crystal  space group  case  method  remark  result  measured
magnesium hafnium oxide Mg3Hf2O7  Cmc21, No. 36  (001) in-plane biaxial strain of +4.5%  LAK  -  CBM effective mass 0.44 mₑ  -
CsLiMoO4  F-43m  -  r2SCAN meta-GGA  -  Poisson's ratio νH in the Hill approximation 0.333; polycrystalline longitudinal elastic wave velocity vl 4.055 km/s; isotropic aggregate VS 2.028 km/s; Debye characteristic temperature from elastic data 244.4 K  -
Ga2AlAs3  Imm2  +1.5% biaxial strain in the (001) plane  GLLB-SC  -  CBM effective mass 0.07 mₑ  -
TaSiC2  P3m1, No. 156  -  PET-MAD-S 1.6 (machine-learned potential)  without LO-TO splitting  highest-frequency Γ mode without LO–TO splitting 836 1/cm  -
ZrGe3O8  C222  -2% biaxial strain in the (100) plane  GGA-PBEsol  -  maximum first-shell Zr–neighbour separation r_max 2.070 Å; perpendicular strain ε⊥ along the (100) normal 2.089 %  -
CoNiAl2  Pm  -  PET-OMat-S (machine-learned potential)  -  isotropic shear modulus μ (Hill approximation) 64.57 GPa; Hill-averaged Young's modulus 171.2 GPa; highest Gamma-point phonon wavenumber of the calculated cell 366.6 1/cm; relative energy E_rel (reference: P2/m ordering) 1.884 meV per atom; Poisson's ratio νH in the Hill approximation 0.326; polycrystalline longitudinal elastic wave velocity vl 6.442 km/s  -
Ta6HfSiC4  P-6m2  -  MACE-MPA-0 (machine-learned potential)  -  isotropic shear modulus μ (Hill approximation) 82.95 GPa; Hill-averaged Young's modulus 225.1 GPa; c11 407.4 GPa; c12 198.9 GPa; c13 191.8 GPa; c33 381.1 GPa  -
Heusler Co2FeIn  Fm-3m, No. 225  -  GGA-PBE  -  bulk modulus 160 GPa  -
nickel oxide NiO  Fm-3m, No. 225  -  LDA (VWN)  not the ground state  mean density of states in a window of roughly ±0.2 eV centred on EF 0.955 states/eV per atom; avg. Fermi velocity vF 4.115 10⁵ m/s; max. atomic spin moment ms 0.000 Bohr magnetons  ordered moment = 2.2 μB (for Ni, 300 K, magnetic X-ray scattering)
GaBAsP  R3m, No. 160  +1.5% [1-100] uniaxial strain, lateral dimensions fixed  DFT-LDA  -  E_strained − E_unstrained 2.371 meV per atom; uniaxial stress (tension positive) 3.039 GPa  -
Hf2Si3C3Sn2  R3m, No. 160  -  rev-vdW-DF2  -  mean density of states in a window of roughly ±0.2 eV centred on EF 0.491 states/eV per atom  -
calcium tin zirconium oxide CaSnZr2O6  P4/mmm, No. 123  -  GGA-PBE  -  average volume per atom 14.3 Å³ per atom  -